At the G0W0+BSE level, rhombohedral RbAuF<sub>6</sub> (R-3) shows an exciton binding energy (lowest direct state) of 4.546 eV and a lowest bright exciton energy of 5.101 eV.
At the r²SCAN level, cubic ZrRu<sub>7</sub> (Fm-3m) shows an isotropic Poisson ratio (VRH) of 0.287, a polycrystalline longitudinal elastic wave velocity v<sub>l</sub> of 6.416 km s⁻¹, an isotropic aggregate V<sub>S</sub> of 3.508 km s⁻¹ and a θ<sub>D</sub> from elastic constants of 479.0 K.
At the rev-vdW-DF2 level, trigonal ZrSn<sub>3</sub>S<sub>5</sub>Te<sub>3</sub> (P3m1) (P = 0.5 GPa) shows a volume per atom of 25.7 Å³/atom.
At the r²SCAN level, monoclinic Li<sub>2</sub>NiBr<sub>5</sub> (Cm) (+0.8% isotropic strain within the (010) plane) shows a net magnetic moment μ of 0.00 Bohr magnetons per atom.
According to HSE06+D3(BJ), monoclinic CH<sub>7</sub>N<sub>7</sub>O<sub>4</sub> (Pc) (P = 4 GPa) has an electron band mass of 3.33 m₀.
According to M05-2X, trigonal Mg<sub>3</sub>HgZn<sub>4</sub>Se<sub>8</sub> (P3m1) has a theoretical direct band gap of 4.055 eV.
According to HSE, hexagonal V<sub>4</sub>InC<sub>2</sub>As (P-6m2) has a formation energy per atom of -0.58 eV atom⁻¹.
At the r²SCAN level, CrPtPdNi (P2/m) (remark: not the ground state) shows a theoretical energy band gap of 0.00 eV.
According to r²SCAN, hexagonal CaAg<sub>2</sub> (P6/mmm) has a volume per atom of 23.5 Å³/atom. Experiment gives CaAg2 (Imma) a volume of 23.05 Å³/atom (diffraction).
According to HSE, cubic Cs<sub>2</sub>RbLaF<sub>6</sub> (Fm-3m) has a formation energy per atom of -3.38 eV atom⁻¹.
At the GGA-PBEsol level, Mn7Os (I4/mmm) shows a volumetric mass density of 10.71 g/cm^3, a mean nearest-neighbor separation of 2.456 angstrom, an a of 3.572 angstrom, a lattice constant c of 13.97 angstrom and a ⟨d<sub>NN</sub>⟩ (Os site, 12-fold coordination) of 2.540 angstrom.
According to DFT-LDA, a 2D sheet of YTeCl (remark: doubtful) has an electron affinity of 4.61 eV.
According to GGA-PBEsol, rhombohedral Ti<sub>2</sub>CoCuAl<sub>4</sub> (R-3m) has a volume per atom of 13.9 Å³/atom.
According to r²SCAN, trigonal Ta<sub>2</sub>TiSiC<sub>4</sub> (P3m1) (+1% isotropic strain within the (10-10) plane) has a near-Fermi-level density of states (DOS, window half-width ≈ 0.2 eV) of 0.463 states/eV per atom, an energy difference ΔE with respect to the unstrained lattice of 2.503 meV/atom and an avg. in-plane stress (+ = tension) of 3.089 GPa.
At the GGA-PBEsol level, α-PbO<sub>2</sub> shows a formation energy per atom of -0.91 eV atom⁻¹. Experimentally, PbO2 (Pbcn) has a formation enthalpy of -0.914 eV/atom (α, 298 K).
According to DFT-LDA, tetragonal FeBiO<sub>4</sub> (I4<sub>1</sub>/a) (P = 1.5 GPa) has a theoretical energy band gap of 0.00 eV.